HSEsol predicts that a sheet of Sn2S3Se (space group Pm) (3 layers) has a calculated lowest direct bandgap of 1.634 eV.

PBEsol predicts that ordered Hf0.5Zr0.5 (space group No. 187) has a V/N of 22.0 Å³ per atom.

PBEsol gives the (11-20) surface of AuCuSn2 (space group P-3m1) (4.2 Å film) a N(E) within ~0.2 eV of EF of 0.486 states/eV per atom.

r2SCAN gives ordered Cs0.5Rb0.5O3Cl (space group No. 160) a calculated largest eigenvalue gap in the neighborhood of the Fermi level of 5.876 eV and a calculated gap between the highest occupied and lowest unoccupied levels of 5.876 eV.

HSE06@PBE predicts that the (11-20) facet of barium fluorogermanate (BaGeF6) (space group No. 166) (film thickness 11.2 Å) has an electron affinity of 2.99 eV.

As measured, Na2SO4 (Fddd) has a volume of 12.67 Å³/atom (diffraction). LDA predicts that disodium sulfate-V has a V/N of 11.9 Å³ per atom.

PBE+D3(BJ) gives an atomically thin sheet of ordered SnS0.5Se1.5 (space group No. 11) (2L) a hole effective mass (harmonic mean over directions) of 0.318 m₀.

PBEsol gives the Zn_Cd^{×} defect (site 1 of 3) in ordered Cd0.375Zn0.625S0.5Se0.5 (space group No. 1) (relative to the pure elements, supercell of 32 atoms) (remark: doubtful) a ΔEf of -0.30 eV.

PBE gives the S_P defect in LiFeP (space group No. 129) (site fraction 1/8) a lattice parameter a of 3.703 Å, a unit-cell edge length c of 5.859 Å, an average distance from the impurity site to the 4 nearest atoms of 2.194 Å and a change in cell volume per atom of -0.377 %.

Experimentally, KH (Fm-3m) has a formation enthalpy of -57.82 kJ/mol (B1, 298 K). PET-OMat-S (machine-learned potential) gives rock salt potassium hydride a ΔHf of -0.22 eV per atom.

r2SCAN predicts that ThCr2Si2-type BaRh2As2 (space group I4/mmm) has a ΔHf of -0.95 eV per atom.

In the lab, Bi (R-3m) shows a work function of 4.23 eV (photoelectric). LDA predicts that rhombohedral elemental bismuth(0001) surface (film thickness 7.7 Å) has a workfunction of 4.42 eV.

AM05 gives ordered ScAuSn0.25Ge0.75 (space group No. 215) (remark: doubtful: it includes the strain energy of another functional's geometry) a ScAuSn–ScAuGe mixing energy (F-43m endmembers as reference) of 10.69 meV atom⁻¹.

PBE+D3(BJ) gives WMoSTe2Se (space group Pmn21) a V/N of 21.4 Å³ per atom.

GLLB-SC predicts that HfSn3S4Se4 (space group No. 6) has a calculated lowest direct bandgap of 1.399 eV.

PBEsol predicts that the V_Al^{×} defect (next to 3 As and 1 Sb) in ordered Ga0.25Al0.75As0.5Sb0.25P0.25 (space group No. 6) (relative to the pure elements, supercell of 32 atoms) has a ΔEf of 2.51 eV.